Simulation summary

Task: estimate the GGA-PBEsol result for SrTiO3 (Amm2).
Answer: length of lattice vector a 3.893 angstrom, cell parameter along the b axis 5.513 angstrom, c-axis lattice parameter 5.517 angstrom, calculated density 5.145 g cm⁻³, mean NN distance 2.073 angstrom and shortest distance between titanium and a neighbouring atom 1.906 angstrom
As measured, SrTiO3 (cubic, Pm-3m) has a density of 5.116 g/cm³ (single crystal, 293 K).

Task: estimate the GW (G₀W₀@PBE) result for cubic PbTiO3.
Answer: calculated electronic band gap 2.82 eV

Task: estimate the PET-OMat-S (machine-learned potential) result for Sn2CdHgTe4 (Cm) (remark: without LO-TO splitting).
Answer: top zone-centre optical mode 177 cm^-1

Task: estimate the GGA-PBEsol result for InGa2AlO6 (R3).
Answer: E_f -2.14 eV atom⁻¹

Q: What does GGA-PBEsol give for Si5Ge2Sn3 (R3m)?
A: The E_f is 0.13 eV atom⁻¹.

Q: What does GGA-PBEsol give for TlAgNiF4 (I4mm) (remark: doubtful)?
A: The electron effective mass is 1.50 m0.

Task: estimate the revPBE result for Ta2O5 (Pbam) (remark: doubtful: it includes the strain energy of another functional's geometry).
Answer: relative energy vs. the Pmmn polymorph 45.46 meV per atom

Q: What does GGA-PBE give for InBNP (P3m1) (-1.6% biaxial strain in the (0001) plane)?
A: The calculated electronic band gap is 0.00 eV.

Q: What does HSE06@PBE give for a nanosheet of In3Al2GaSe6?
A: The calculated smallest valence-to-conduction band gap at the same k-point is 2.640 eV.

Task: estimate the GGA-PBEsol result for NbSiO4 (P2).
Answer: mean atomic volume 17.8 Å³/atom

Q: What does GGA-PBEsol give for 4H-SiC (uniaxial strain ∥ [0001]: -2.4%)?
A: The mean atomic volume is 10.2 Å³/atom.
Experiment gives unstrained SiC (R3m) a volume of 10.35 Å³/atom (diffraction).

Q: What does mBJ give for Na2GeO3 (Cmc2_1) (under 10 GPa) (remark: doubtful)?
A: The hole conductivity effective mass (directional harmonic mean) is 4.707 m0.